Relaxed structures from a DFT study of Ir on Sr's site in SrBi2Ta2O9 (Cmc21)

They can include metastable forms and reference structures, such as a clean host or a free molecule. Learned potentials proposed many of the starting structures, and made any amorphous part.

A periodic cell (Bi36IrO162Sr17Ta36, atomic moments summing to 0.9 μB), relaxed in r2SCAN:
252
Lattice="12.5713 8.3291 0 12.5713 -8.3291 0 0 0 -16.6749" pbc="T T T"
Bi 7.538 -1.226 -16.302
Bi 17.591 -1.215 -16.296
Bi 5.004 1.557 -16.292
Bi 20.124 1.566 -16.269
Bi 7.525 4.329 -16.305
Bi 17.611 4.33 -16.287
O 1.931 0.258 -15.745
O 14.704 -2.62 -15.583
O 14.68 2.9 -15.57
O 10.46 -2.697 -15.507
O 22.948 0.019 -15.454
O 10.454 2.851 -15.523
O 10.866 0.056 -15.398
O 14.266 0.089 -15.373
O 10.924 5.611 -15.442
O 14.235 5.675 -15.388
O 10.833 -5.468 -15.349
O 14.32 -5.354 -15.266
O 6.319 -2.702 -15.095
O 18.818 -2.703 -15.097
O 6.27 0.084 -15.112
O 18.868 0.083 -15.096
O 6.279 2.861 -15.102
O 18.835 2.863 -15.09
O 3.916 1.689 -14.161
O 12.569 -1.635 -14.079
O 8.616 -0.998 -14.109
O 16.514 -0.999 -14.093
O 21.182 1.784 -14.107
O 12.574 3.91 -14.105
O 8.636 4.571 -14.138
O 16.497 4.562 -14.128
O 12.546 -7.156 -13.961
Ta 10.485 -6.923 -14.044
Ta 14.607 -6.905 -14.04
Sr 12.532 -4.164 -13.968
Ta 10.461 -1.386 -14.018
Ta 14.664 -1.379 -14.015
Sr 12.556 1.391 -13.982
Ta 10.481 4.191 -14.03
Ta 14.653 4.172 -14.012
Sr 12.54 6.992 -14.011
Bi 7.55 -4.35 -13.52
Bi 17.589 -4.346 -13.521
Bi 5.025 -1.562 -13.533
Bi 20.1 -1.567 -13.531
Bi 7.533 1.205 -13.531
Bi 17.592 1.204 -13.518
O 2.121 -0.161 -12.872
O 14.685 -2.887 -12.772
O 14.689 2.678 -12.771
O 10.438 -2.839 -12.715
O 23.001 -0.059 -12.708
O 10.459 2.721 -12.739
O 14.299 -5.654 -12.577
O 10.818 -5.595 -12.598
O 14.259 -0.069 -12.607
O 10.872 -0.046 -12.626
O 10.877 5.515 -12.643
O 14.243 5.473 -12.617
O 6.297 -2.867 -12.323
O 18.829 -2.88 -12.335
O 6.271 -0.098 -12.328
O 18.866 -0.096 -12.319
O 6.287 2.675 -12.332
O 18.835 2.683 -12.32
O 8.594 -4.533 -11.289
O 16.518 -4.547 -11.31
O 12.567 -3.933 -11.312
O 3.937 -1.775 -11.345
O 21.183 -1.792 -11.336
O 8.618 1.006 -11.337
O 16.511 0.998 -11.328
O 12.569 1.637 -11.304
Ta 14.659 6.94 -11.269
O 12.566 7.195 -11.315
Sr 12.537 -6.937 -11.214
Ta 10.448 -4.186 -11.229
Ta 14.667 -4.182 -11.232
Sr 12.551 -1.406 -11.21
Ta 23.027 -1.391 -11.248
Ta 10.465 1.373 -11.237
Ta 14.661 1.368 -11.236
Sr 12.553 4.162 -11.208
Bi 7.538 -1.22 -10.755
Bi 17.599 4.349 -10.755
Bi 17.593 -1.214 -10.746
Bi 5.024 1.558 -10.746
Bi 20.099 1.565 -10.744
Bi 7.539 4.341 -10.749
O 14.681 -2.68 -9.983
O 2.115 0.13 -10.046
O 10.45 2.846 -9.954
O 14.685 2.87 -9.985
O 10.461 -2.707 -9.939
O 23.013 0.06 -9.938
O 10.867 5.598 -9.855
O 10.861 -5.502 -9.83
O 14.257 -5.474 -9.816
O 10.863 0.049 -9.842
O 14.262 0.062 -9.832
O 14.274 5.629 -9.845
O 6.275 0.087 -9.551
O 6.298 2.865 -9.551
O 6.3 -2.686 -9.548
O 18.835 -2.686 -9.55
O 18.862 0.089 -9.544
O 18.832 2.87 -9.542
O 3.945 1.767 -8.554
O 8.612 4.549 -8.558
O 12.566 -7.193 -8.524
Ta 10.458 -6.93 -8.454
Ta 14.666 -6.936 -8.471
O 12.57 -1.637 -8.524
Ta 14.661 -1.384 -8.456
O 8.621 -1.009 -8.538
O 16.509 -1.006 -8.548
O 21.181 1.77 -8.54
O 12.568 3.933 -8.529
Ta 10.461 4.184 -8.458
Ta 14.669 4.177 -8.47
O 16.515 4.56 -8.55
Sr 12.557 -4.16 -8.426
Ta 10.469 -1.386 -8.441
Sr 12.557 1.402 -8.433
Sr 12.555 6.942 -8.446
Bi 7.533 -4.342 -7.972
Bi 17.606 -4.339 -7.982
Bi 5.032 -1.565 -7.968
Bi 20.099 -1.561 -7.962
Bi 7.557 1.203 -7.985
Bi 17.586 1.21 -7.966
O 2.115 -0.134 -7.256
O 14.681 -2.886 -7.199
O 23.025 -0.062 -7.158
O 10.461 2.707 -7.174
O 14.681 2.683 -7.206
O 10.873 -5.608 -7.065
O 10.465 -2.854 -7.149
O 10.879 -0.05 -7.064
O 14.258 -0.069 -7.056
O 10.851 5.512 -7.066
O 14.268 5.48 -7.05
O 14.272 -5.645 -7.044
O 6.302 -2.866 -6.768
O 18.837 -2.871 -6.77
O 6.275 -0.078 -6.769
O 18.859 -0.09 -6.768
O 6.312 2.684 -6.786
O 18.827 2.692 -6.768
O 8.631 -4.572 -5.757
O 16.512 -4.574 -5.777
O 3.946 -1.754 -5.769
O 8.621 0.999 -5.778
O 16.512 1 -5.777
O 12.574 7.163 -5.758
Sr 12.554 -6.967 -5.683
Ta 10.476 -4.207 -5.651
Ta 14.668 -4.188 -5.674
O 12.58 -3.951 -5.737
O 21.184 -1.734 -5.75
Ta 23.035 -1.389 -5.665
Ta 10.471 1.37 -5.667
Ta 14.661 1.363 -5.683
O 12.57 1.636 -5.743
Sr 12.554 4.154 -5.66
Ta 14.665 6.918 -5.699
Sr 12.562 -1.415 -5.642
Bi 7.56 -1.206 -5.184
Bi 17.586 -1.21 -5.172
Bi 5.075 1.572 -5.242
Bi 20.089 1.567 -5.194
Bi 17.606 4.338 -5.186
Bi 7.539 4.35 -5.173
O 2.072 0.158 -4.503
O 10.462 -2.736 -4.376
O 14.692 -2.692 -4.434
O 23.116 0.072 -4.37
O 10.456 2.841 -4.387
O 14.687 2.874 -4.429
O 10.912 -5.559 -4.279
O 10.874 0.038 -4.293
O 14.269 0.057 -4.277
O 10.854 5.588 -4.295
O 14.286 5.633 -4.262
O 14.265 -5.51 -4.234
O 6.306 -2.677 -3.994
O 18.841 -2.675 -3.987
O 6.267 0.079 -3.989
O 18.86 0.094 -3.983
O 6.308 2.868 -4.005
O 18.836 2.877 -3.989
O 12.571 -1.645 -2.97
O 8.622 -1.01 -3.011
O 16.512 -1.013 -2.99
O 21.158 1.766 -3.006
O 12.577 3.939 -2.971
O 8.612 4.542 -2.984
O 16.513 4.548 -2.987
Ta 10.468 -1.394 -2.879
Ta 14.664 -1.403 -2.887
Ta 2.186 1.364 -2.947
Sr 12.564 1.389 -2.875
O 3.99 1.776 -2.94
Ta 10.458 4.18 -2.885
Ta 14.676 4.152 -2.912
Sr 12.536 6.89 -2.908
Sr 12.561 -4.19 -2.83
Ta 22.985 1.395 -2.833
O 12.567 -7.239 -2.723
Bi 7.545 -4.339 -2.37
Bi 17.588 -4.331 -2.38
Bi 20.094 -1.553 -2.402
Bi 5.071 -1.545 -2.447
Bi 7.539 1.227 -2.402
Bi 17.596 1.215 -2.393
O 2.382 -0.356 -1.89
O 14.682 -2.932 -1.683
O 22.83 -0.132 -1.655
O 14.686 2.651 -1.669
O 10.449 -2.827 -1.59
O 10.463 2.704 -1.616
O 10.788 -5.562 -1.538
O 14.274 -0.092 -1.483
O 10.871 -0.043 -1.514
O 10.871 5.502 -1.498
O 14.24 -5.709 -1.422
O 14.267 5.431 -1.438
O 6.299 -2.863 -1.201
O 18.824 -2.862 -1.2
O 6.284 -0.096 -1.223
O 18.861 -0.095 -1.206
O 6.305 2.694 -1.211
O 18.841 2.682 -1.197
Ir 13.321 -7.487 -0.765
O 12.543 7.318 -0.3
O 16.491 -4.566 -0.247
O 8.614 -4.542 -0.191
O 12.572 -3.886 -0.192
O 21.156 -1.802 -0.174
O 8.616 1.006 -0.224
O 16.517 1.005 -0.204
O 12.57 1.62 -0.195
Ta 14.727 6.864 -0.157
Ta 10.49 -4.223 -0.096
Ta 14.63 -4.18 -0.075
O 3.983 -1.74 -0.058
Sr 12.55 -1.388 -0.083
Ta 22.98 -1.367 -0.118
Ta 10.464 1.368 -0.117
Ta 14.666 1.372 -0.117
Sr 12.545 4.12 -0.097

A periodic cell (Bi36IrO162Sr17Ta36, charge +2, atomic moments summing to 0.9 μB), relaxed in r2SCAN with forces of up to 0.11 eV/Å left:
252
Lattice="12.5713 8.3291 0 12.5713 -8.3291 0 0 0 -16.6749" pbc="T T T"
Bi 20.06 1.535 -16.378
Bi 7.527 -1.207 -16.285
Bi 17.601 -1.23 -16.304
Bi 5.03 1.572 -16.329
Bi 7.513 4.315 -16.303
Bi 17.618 4.325 -16.325
Ir 12.057 -6.997 -16.142
O 22.923 0.323 -15.717
O 13.948 -5.787 -15.62
O 10.409 -2.731 -15.535
O 10.465 2.892 -15.535
O 14.604 -2.884 -15.363
O 2.384 -0.034 -15.373
O 14.311 -0.008 -15.421
O 10.81 0.059 -15.364
O 14.644 2.81 -15.449
O 14.186 5.618 -15.446
O 10.918 5.722 -15.386
O 10.975 -5.471 -15.28
O 6.302 -2.699 -15.092
O 18.825 -2.694 -15.101
O 6.253 0.086 -15.077
O 18.855 0.07 -15.098
O 6.3 2.866 -15.103
O 18.836 2.862 -15.113
O 12.494 -7.337 -14.26
O 16.489 4.583 -14.15
O 12.538 -1.592 -14.088
O 16.516 -1.077 -14.106
O 8.596 -1.041 -14.068
O 3.903 1.901 -14.122
O 12.548 3.95 -14.069
O 8.633 4.581 -14.147
Ta 10.45 -1.366 -13.976
Ta 14.67 -1.388 -13.995
Ta 2.122 1.405 -14.045
Sr 12.569 1.389 -13.985
O 21.08 1.748 -13.975
Ta 10.472 4.176 -13.994
Ta 14.657 4.197 -14.014
Sr 12.567 -4.081 -13.946
Ta 22.871 1.41 -13.876
Sr 12.576 6.881 -13.927
Bi 7.483 -4.286 -13.517
Bi 17.6 -4.302 -13.531
Bi 20.092 -1.559 -13.519
Bi 5.028 -1.535 -13.535
Bi 7.532 1.225 -13.507
Bi 17.611 1.227 -13.52
O 10.467 -2.904 -12.764
O 22.968 -0.149 -12.813
O 10.429 2.694 -12.755
O 14.186 -5.563 -12.715
O 1.995 0.018 -12.694
O 14.668 2.76 -12.693
O 10.875 -5.677 -12.569
O 14.623 -2.792 -12.641
O 10.831 -0.076 -12.582
O 14.273 -0.024 -12.639
O 10.846 5.482 -12.582
O 14.269 5.539 -12.628
O 18.836 -2.851 -12.304
O 6.278 -2.844 -12.317
O 6.255 -0.069 -12.308
O 18.869 -0.071 -12.312
O 6.293 2.702 -12.333
O 18.795 2.72 -12.311
O 16.48 -4.565 -11.362
O 8.62 -4.55 -11.33
O 12.539 -3.928 -11.274
O 21.177 -1.764 -11.298
O 3.929 -1.701 -11.348
O 8.607 1.027 -11.31
O 16.512 1.025 -11.325
O 12.551 1.624 -11.312
O 12.533 7.184 -11.293
Ta 14.647 -4.176 -11.215
Ta 10.459 -4.145 -11.182
Sr 12.572 -1.378 -11.187
Ta 10.458 1.387 -11.197
Ta 14.667 1.384 -11.225
Sr 12.574 4.15 -11.188
Ta 10.457 6.911 -11.184
Ta 14.657 6.94 -11.213
Sr 12.583 -6.952 -11.136
Bi 7.532 -1.191 -10.728
Bi 17.604 -1.197 -10.728
Bi 5.035 1.574 -10.745
Bi 20.093 1.589 -10.733
Bi 17.593 4.348 -10.718
Bi 7.54 4.356 -10.728
O 10.42 -2.655 -9.972
O 23.009 0.134 -10.004
O 10.451 2.889 -9.961
O 14.256 -5.535 -9.863
O 14.673 -2.751 -9.886
O 14.266 0.038 -9.851
O 2.082 0.067 -9.921
O 14.656 2.83 -9.91
O 10.853 -5.464 -9.79
O 10.85 0.085 -9.8
O 10.85 5.634 -9.792
O 14.268 5.604 -9.848
O 6.296 -2.67 -9.538
O 18.842 -2.668 -9.527
O 6.266 0.109 -9.532
O 18.864 0.11 -9.528
O 6.295 2.88 -9.543
O 18.827 2.891 -9.527
O 12.553 -7.173 -8.499
O 12.555 -1.614 -8.513
O 8.616 -0.995 -8.514
O 16.514 -0.992 -8.525
O 3.95 1.778 -8.538
O 21.18 1.78 -8.53
O 12.558 3.935 -8.507
O 8.616 4.558 -8.513
O 16.51 4.55 -8.537
Ta 10.458 -6.926 -8.429
Ta 14.682 -6.922 -8.435
Sr 12.573 -4.147 -8.4
Ta 10.461 -1.371 -8.409
Ta 14.666 -1.36 -8.426
Sr 12.577 1.404 -8.409
Ta 10.463 4.177 -8.41
Ta 14.664 4.182 -8.424
Sr 12.574 6.956 -8.394
Bi 17.605 -4.339 -7.952
Bi 5.029 -1.562 -7.951
Bi 20.121 -1.557 -7.951
Bi 7.53 1.217 -7.955
Bi 17.604 1.216 -7.952
Bi 7.556 -4.335 -7.948
O 10.448 -2.884 -7.187
O 23.007 -0.119 -7.21
O 10.45 2.677 -7.169
O 14.277 -5.56 -7.085
O 14.655 -2.789 -7.1
O 2.109 -0.053 -7.147
O 14.264 -0.01 -7.057
O 14.676 2.74 -7.11
O 14.256 5.523 -7.062
O 10.85 -5.641 -6.997
O 10.869 -0.063 -7.008
O 10.862 5.483 -7.011
O 6.292 -2.886 -6.757
O 6.277 -0.101 -6.76
O 18.845 -2.859 -6.749
O 18.877 -0.078 -6.746
O 6.312 2.706 -6.747
O 18.865 2.675 -6.743
O 16.532 -4.524 -5.755
O 3.953 -1.802 -5.766
O 8.625 -4.569 -5.733
Ta 14.684 -4.188 -5.652
O 12.555 -3.934 -5.716
O 21.187 -1.771 -5.731
Ta 2.114 -1.391 -5.652
O 8.624 1.006 -5.722
O 16.517 1.004 -5.724
O 12.565 1.641 -5.688
O 12.564 7.189 -5.711
Sr 12.588 -6.945 -5.645
Ta 10.481 -4.188 -5.628
Sr 12.587 -1.404 -5.633
Ta 23.033 -1.382 -5.646
Ta 10.467 1.38 -5.645
Ta 14.668 1.389 -5.626
Sr 12.577 4.171 -5.624
Bi 7.543 -1.199 -5.188
Bi 17.593 -1.191 -5.195
Bi 20.134 1.588 -5.192
Bi 7.523 4.336 -5.21
Bi 17.612 4.347 -5.176
Bi 4.999 1.564 -5.142
O 10.448 -2.638 -4.441
O 2.16 0.053 -4.381
O 23.007 0.149 -4.429
O 10.429 2.896 -4.388
O 14.286 -5.54 -4.329
O 14.661 -2.755 -4.305
O 14.266 0.018 -4.273
O 14.683 2.832 -4.305
O 14.272 5.594 -4.274
O 10.869 0.075 -4.223
O 10.86 5.652 -4.224
O 10.861 -5.42 -4.138
O 6.3 -2.678 -3.99
O 18.82 -2.698 -3.977
O 6.271 0.098 -3.975
O 18.887 0.071 -3.968
O 6.28 2.895 -3.972
O 18.869 2.855 -3.965
O 12.609 -7.209 -3.06
O 8.618 -1.002 -2.952
O 16.525 -1.004 -2.976
O 3.951 1.794 -3.029
Ta 14.657 -6.935 -2.855
Sr 12.633 -4.148 -2.885
O 12.562 -1.633 -2.897
Ta 10.466 -1.377 -2.896
Ta 14.684 -1.38 -2.861
O 12.556 3.942 -2.947
Ta 10.474 4.179 -2.885
O 8.639 4.591 -2.905
O 16.498 4.577 -2.91
Sr 12.593 6.972 -2.887
Ta 10.545 -6.975 -2.829
Sr 12.58 1.403 -2.845
O 21.293 1.846 -2.836
Ta 14.652 4.222 -2.844
Bi 20.061 -1.563 -2.467
Bi 7.606 -4.356 -2.398
Bi 17.589 -4.344 -2.432
Bi 5.064 -1.572 -2.418
Bi 7.55 1.205 -2.392
Bi 17.599 1.226 -2.428
O 22.98 -0.259 -1.767
O 10.421 -3.019 -1.725
O 14.311 -5.514 -1.615
O 2.239 -0.081 -1.615
O 10.477 2.685 -1.618
O 14.71 -2.799 -1.497
O 14.286 -0.01 -1.511
O 14.633 2.771 -1.529
O 14.166 5.585 -1.467
O 10.828 -0.11 -1.447
O 10.952 5.508 -1.413
O 6.338 -2.859 -1.184
O 18.817 -2.847 -1.199
O 6.273 -0.075 -1.191
O 18.869 -0.058 -1.201
O 6.279 2.701 -1.203
O 18.847 2.692 -1.215
O 11.127 -5.989 -1.144
O 8.713 -4.673 -0.278
O 12.536 -3.85 -0.23
O 3.986 -1.797 -0.194
Ta 22.96 -1.422 -0.159
O 8.599 1.045 -0.198
O 16.532 1.054 -0.213
O 16.445 -4.629 -0.071
Ta 14.611 -4.236 -0.119
Ta 10.531 -4.144 -0.137
O 21.158 -1.715 -0.095
Sr 12.589 -1.352 -0.076
Ta 2.193 -1.345 -0.088
Ta 10.455 1.374 -0.099
Ta 14.688 1.375 -0.1
O 12.555 1.571 -0.145
Sr 12.577 4.09 -0.072
O 12.607 7.808 -0.032

A periodic cell (Bi16IrO72Sr7Ta16, charge +1), relaxed in r2SCAN with forces of up to 0.23 eV/Å left:
112
Lattice="0 0 -11.1166 0 11.1055 -5.5583 12.5713 -2.7764 0" pbc="T T T"
O 10.169 8.289 -15.416
O 1.676 8.459 -15.402
O 6.322 8.421 -15.108
O 8.623 4.53 -14.157
O 0.015 6.708 -14.076
O 3.942 7.333 -14.144
Ta 10.46 4.173 -14.03
Sr 12.551 6.86 -13.972
Ta 2.1 6.966 -14.04
Bi 7.513 6.762 -13.557
Bi 4.988 3.956 -13.535
Bi 5.039 9.558 -13.543
O 2.159 5.334 -12.884
O 10.452 2.76 -12.653
O 10.84 5.531 -12.672
O 10.501 8.335 -12.72
O 1.741 8.204 -12.591
O 1.509 2.376 -12.319
O 6.317 2.689 -12.343
O 6.246 5.461 -12.334
O 6.291 8.233 -12.349
O 3.866 3.688 -11.417
O 0.044 4.499 -11.397
O 8.603 6.595 -11.36
Ta 10.539 1.337 -11.258
Ta 2.04 4.191 -11.286
Ta 10.441 6.944 -11.25
O 3.965 9.353 -11.333
O 0.019 9.931 -11.323
O 8.704 0.951 -11.232
Sr 12.539 4.205 -11.224
Ta 2.114 9.71 -11.212
Bi 7.556 -1.192 -10.775
Bi 5.05 1.552 -10.823
Bi 7.515 4.349 -10.774
Bi 5.037 7.142 -10.777
Ir 0.516 1.384 -10.562
O 2.237 0.316 -10.207
O 11.228 -0.215 -10.093
O 2.167 5.645 -10.017
O 10.838 5.555 -9.901
O 10.453 8.352 -9.948
O 10.54 2.683 -9.821
O 1.737 8.41 -9.822
O 1.614 2.919 -9.731
O 6.268 0.095 -9.571
O 6.27 2.899 -9.579
O 6.269 5.662 -9.562
O 6.296 8.443 -9.57
O 8.685 -0.838 -8.641
O 0.026 0.972 -8.631
O 0.033 6.728 -8.569
Ta 10.466 -1.392 -8.534
O 4.004 1.766 -8.497
O 8.648 4.535 -8.522
Sr 12.538 6.971 -8.478
O 3.929 7.362 -8.492
Ta 2.205 1.398 -8.381
Sr 12.552 1.461 -8.409
Ta 10.489 4.197 -8.44
Ta 2.093 6.941 -8.446
Bi 7.514 1.253 -8.014
Bi 5.03 4.037 -7.98
Bi 7.553 6.785 -7.982
Bi 5.046 9.548 -8.006
O 2.166 -0.183 -7.311
O 10.913 -0.001 -7.193
O 2.099 5.411 -7.242
O 10.364 8.235 -7.204
O 10.531 2.787 -7.091
O 10.98 5.556 -7.083
O 1.707 2.625 -7.001
O 1.616 8.246 -7.005
O 6.266 -0.067 -6.79
O 6.271 2.707 -6.772
O 6.27 5.475 -6.792
O 6.303 8.253 -6.787
O 8.622 1.016 -5.824
O 3.939 3.771 -5.779
O 8.63 6.502 -5.829
Ta 10.465 1.339 -5.7
Sr 12.539 4.086 -5.65
O 0.025 4.354 -5.746
Ta 10.442 6.977 -5.676
O 3.936 9.395 -5.732
Ta 2.11 9.71 -5.749
Sr 12.53 -1.416 -5.634
Ta 2.094 4.147 -5.636
O 12.554 7.63 -5.576
Bi 7.565 -1.2 -5.19
Bi 5.031 1.574 -5.22
Bi 7.528 4.327 -5.221
Bi 5.048 7.118 -5.196
O 2.12 0.152 -4.499
O 2.115 5.701 -4.489
O 10.842 -0.02 -4.384
O 10.912 5.566 -4.352
O 10.498 2.757 -4.332
O 1.726 2.902 -4.17
O 6.282 0.108 -4.001
O 6.297 2.84 -3.987
O 6.264 5.64 -4.027
O 12.545 -1.641 -3.087
O 8.62 -1.008 -3.049
Ta 10.482 -1.38 -2.867
Sr 12.503 1.398 -2.911
O 3.863 1.814 -2.884
Ta 2.025 1.363 -2.835
Bi 7.551 1.213 -2.457
O 2.143 -0.297 -1.84
O 10.821 0.049 -1.646
O 6.288 -0.062 -1.229

A periodic cell (Bi16IrO72Sr7Ta16, charge +1), relaxed in r2SCAN with forces of up to 0.80 eV/Å left:
112
Lattice="0 0 -11.1166 0 11.1055 -5.5583 12.5713 -2.7764 0" pbc="T T T"
O 10.411 8.341 -15.431
O 1.649 8.463 -15.332
O 6.323 8.428 -15.095
O 8.635 4.565 -14.148
O 0.019 6.704 -14.064
O 3.924 7.355 -14.122
Ta 10.478 4.195 -14.008
Ta 2.086 6.905 -13.982
Sr 12.508 7.007 -13.986
Bi 5.044 4.03 -13.502
Bi 7.541 6.817 -13.531
Bi 5.02 9.561 -13.542
O 2.146 5.354 -12.85
O 10.467 2.762 -12.697
O 10.442 8.317 -12.671
O 10.847 5.555 -12.634
O 1.715 8.209 -12.567
O 1.696 2.6 -12.523
O 6.328 2.731 -12.323
O 6.278 5.497 -12.324
O 6.297 8.269 -12.331
O 8.626 1.053 -11.327
O 3.927 3.787 -11.347
O 0.02 4.464 -11.316
O 8.601 6.623 -11.284
O 3.945 9.365 -11.333
Ta 2.088 9.712 -11.291
O 0.018 9.961 -11.327
Ta 10.492 1.357 -11.217
Ta 2.065 4.159 -11.187
Sr 12.513 4.189 -11.194
Ta 10.444 6.969 -11.228
Bi 7.544 -1.19 -10.752
Bi 7.528 4.355 -10.752
Bi 5.022 7.136 -10.752
Bi 5.005 1.585 -10.743
O 1.895 0.276 -10.2
O 2.141 5.749 -10.06
O 10.491 2.843 -9.909
O 10.574 8.4 -9.89
O 10.84 0.08 -9.81
O 10.841 5.598 -9.849
O 1.718 8.468 -9.801
O 1.741 2.984 -9.714
O 6.276 0.115 -9.559
O 6.294 2.883 -9.554
O 6.309 8.441 -9.559
O 6.248 5.649 -9.54
O 3.914 1.685 -8.624
O 3.954 7.347 -8.561
Ta 10.475 -1.353 -8.495
O 8.609 -0.985 -8.536
Ta 2.039 1.439 -8.474
O 8.603 4.541 -8.514
O 0.027 6.748 -8.502
Sr 12.507 6.918 -8.474
Ta 2.108 6.98 -8.499
O 12.549 -1.581 -8.385
Sr 12.514 1.413 -8.42
Ta 10.445 4.188 -8.439
Bi 7.555 1.214 -8.013
Bi 5.043 4.023 -7.984
Bi 7.527 6.774 -7.963
Bi 5.109 9.589 -8.036
O 2.127 -0.179 -7.342
O 2.14 5.419 -7.282
O 10.271 8.231 -7.183
O 10.819 -0.015 -7.051
O 10.483 2.736 -7.123
O 10.869 5.527 -7.055
O 1.756 2.664 -7.001
O 1.753 8.24 -6.982
O 6.273 -0.057 -6.779
O 6.301 2.691 -6.801
O 6.25 5.471 -6.77
O 6.3 8.267 -6.772
O 12.557 7.336 -5.874
O 0.028 4.381 -5.755
Sr 12.506 -1.379 -5.707
O 8.607 1.03 -5.712
Ta 10.454 1.358 -5.652
O 3.948 3.799 -5.743
Sr 12.517 4.118 -5.657
Ta 2.111 4.219 -5.728
O 8.578 6.553 -5.731
Ta 10.406 6.96 -5.676
O 3.976 9.425 -5.599
Ta 2.149 9.601 -5.629
Bi 5.088 1.584 -5.26
Bi 7.542 -1.187 -5.236
Bi 7.549 4.345 -5.176
Bi 5.054 7.12 -5.172
O 2.101 0.184 -4.504
O 2.118 5.729 -4.499
O 10.501 2.83 -4.355
O 10.906 0.014 -4.265
O 10.929 5.61 -4.325
O 1.698 2.901 -4.228
O 6.26 0.083 -4
O 6.307 2.873 -3.996
O 6.276 5.662 -3.982
O 8.586 -0.994 -2.996
Ta 2.179 1.477 -3.043
O 3.991 1.77 -2.939
Ta 10.399 -1.364 -2.831
Sr 12.526 1.393 -2.825
O 0.018 1.123 -2.705
Bi 7.551 1.262 -2.406
O 2.117 -0.158 -1.721
O 10.824 -0.016 -1.509
O 6.294 -0.069 -1.233
Ir 0.714 0.878 -0.746

A periodic cell (Bi16IrO72Sr7Ta16, charge +3), relaxed in r2SCAN with forces of up to 0.24 eV/Å left:
112
Lattice="0 0 -11.1166 0 11.1055 -5.5583 12.5713 -2.7764 0" pbc="T T T"
O 1.634 8.416 -15.455
O 10.347 8.382 -15.431
O 6.317 8.411 -15.169
O 3.941 7.362 -14.156
O 12.552 3.948 -14.104
O 8.656 4.571 -14.052
Ta 10.489 4.162 -13.986
Ta 2.101 6.998 -14.033
Sr 0.027 9.753 -13.994
Bi 5.017 3.972 -13.551
Bi 7.533 6.752 -13.583
Bi 5.029 9.561 -13.618
O 10.522 2.585 -12.794
O 2.06 5.567 -12.695
O 1.696 8.348 -12.663
O 10.645 8.293 -12.662
O 1.762 2.794 -12.623
O 10.892 5.489 -12.593
O 6.287 8.265 -12.366
O 6.351 2.714 -12.33
O 6.252 5.499 -12.345
O 8.733 0.942 -11.52
O 3.996 3.884 -11.352
O 8.643 6.626 -11.39
O 3.953 9.438 -11.436
Ta 10.538 1.423 -11.229
O 12.554 1.679 -11.174
Ta 2.153 4.168 -11.22
Ta 10.494 6.864 -11.202
Sr 0.124 6.978 -11.201
O 12.554 7.152 -11.151
Ta 2.119 9.768 -11.245
Ir 11.66 -1.695 -10.902
Bi 7.488 -1.258 -10.915
Bi 5.117 1.543 -10.831
Bi 7.497 4.326 -10.814
Bi 5.027 7.097 -10.848
O 10.7 -0.109 -9.875
O 2.349 0.036 -9.884
O 10.355 2.744 -9.879
O 10.824 5.536 -9.851
O 2.128 5.671 -9.92
O 1.89 2.907 -9.775
O 10.392 8.311 -9.776
O 1.788 8.413 -9.847
O 6.334 0.1 -9.617
O 6.322 2.863 -9.559
O 6.242 5.647 -9.608
O 6.282 8.389 -9.602
O 12.494 -1.602 -9.097
Ta 2.222 1.437 -8.516
O 12.536 3.959 -8.537
Ta 10.464 4.14 -8.454
Sr 0.072 4.195 -8.472
O 8.637 4.569 -8.491
Sr 0.07 9.742 -8.477
O 4.034 1.707 -8.384
Ta 2.129 6.995 -8.434
O 3.965 7.341 -8.443
Ta 10.329 -1.329 -8.255
O 8.533 -1.087 -8.233
Bi 7.473 6.76 -8.093
Bi 5.035 9.539 -8.073
Bi 7.508 1.263 -7.985
Bi 5.012 3.985 -7.978
O 1.836 0.026 -7.173
O 1.632 2.729 -7.098
O 10.487 2.732 -7.119
O 2.038 5.521 -7.141
O 10.904 5.576 -7.069
O 10.974 -0.034 -7.049
O 1.619 8.347 -7.039
O 10.58 8.413 -6.895
O 6.248 -0.071 -6.803
O 6.307 2.704 -6.764
O 6.255 5.474 -6.811
O 6.328 8.291 -6.815
O 8.677 0.948 -5.804
O 3.948 3.785 -5.826
O 4.003 9.34 -5.769
O 12.549 1.597 -5.66
Ta 2.108 4.135 -5.685
O 8.549 6.587 -5.736
Ta 10.354 6.765 -5.691
Sr 0.065 6.87 -5.667
Ta 2.216 9.758 -5.668
Sr 0.104 1.372 -5.602
Ta 10.492 1.421 -5.622
O 12.497 7.621 -5.55
Bi 7.472 -1.231 -5.353
Bi 4.993 1.528 -5.164
Bi 7.463 4.27 -5.237
Bi 5.045 7.092 -5.233
O 2.174 0.105 -4.399
O 10.4 2.889 -4.396
O 2.097 5.611 -4.375
O 1.761 2.827 -4.283
O 10.888 5.617 -4.28
O 10.847 0.109 -4.134
O 6.284 0.036 -4.023
O 6.281 2.853 -4.014
O 6.249 5.615 -4.012
O 0.035 1.147 -3.059
O 3.977 1.757 -2.97
Ta 10.539 -1.396 -2.933
Sr 0.136 4.204 -2.865
Ta 2.109 1.422 -2.825
O 8.74 -0.938 -2.727
Bi 7.609 1.172 -2.457
O 2.153 -0.105 -1.637
O 11.247 -0.352 -1.157
O 6.262 -0.061 -1.242
